Simulation summary

With r2SCAN+SOC, we obtain for B2 RuAl (Pm-3m) an average volume per atom of 13.3 Å³ per atom. Experiment gives RuAl (Pm-3m) a volume of 13.39 Å³/atom (diffraction).
With HSE, we obtain for Mo2Ru3Cu2Rh (Amm2) an average volume per atom of 13.4 Å³ per atom.
Calculations on Fr2Rb6TeSe3 (Fmm2) with GGA-PBEsol yield an average volume per atom of 46.2 Å³ per atom.
With LDA, we obtain for YCo3B2 (P6/mmm) an average volume per atom of 10.3 Å³ per atom. Measurements on YCo3B2 (P6/mmm) find a volume of 11.01 Å³/atom (diffraction).
Calculations on TiFeCoSi (F-43m) with LAK yield an average volume per atom of 11.9 Å³ per atom.
With TPSS, we obtain for fluorite-type PtGa2 (Fm-3m) (+2% uniaxial strain along [001]) an average volume per atom of 17.6 Å³ per atom. Experiment gives unstrained PtGa2 (Fm-3m) a volume of 17.21 Å³/atom (diffraction).
Calculations on BaSrNBr (R3m) with HSE yield an average volume per atom of 26.5 Å³ per atom.
With GGA-PBEsol, we obtain for Cs3PS3 (R3m) (-0.75% uniaxial strain along [1-100]) an average volume per atom of 32.5 Å³ per atom.